SnSiC2 (P-4m2) | r2SCAN+rVV10 | calculated direct band gap: 2.345 eV
HfSn3O8 (No. 21), on the lattice of HfTi3O8 | HSE06 | calculated direct band gap: 5.539 eV
Mg3CdF8 (Pm-3m) | HSE06@PBE | calculated direct band gap: 6.891 eV
LaYAl2O6 (No. 44) | HSE06 | calculated direct band gap: 5.773 eV
PbPtF6 (No. 166) | GW (G₀W₀@PBE) | calculated direct band gap: 4.819 eV
ordered Mg0.5Zn0.5O (No. 8), +1% biaxial strain in the (100) plane | HSE06+D3(BJ)-ATM | calculated direct band gap: 3.729 eV; vs observed: Mg0.5Zn0.5O (alloy, P63mc): band gap 4.5 eV (film)
4H-SiC (P63mc), started as P63mc | GW (G₀W₀@PBE) | calculated direct band gap: 4.268 eV; vs observed: SiC (3C, F-43m): smallest direct gap 6.0 eV (298 K)
ordered Sc0.5Ga0.5N (No. 156), on the lattice of InGaN2 | HSE06 | calculated direct band gap: 3.430 eV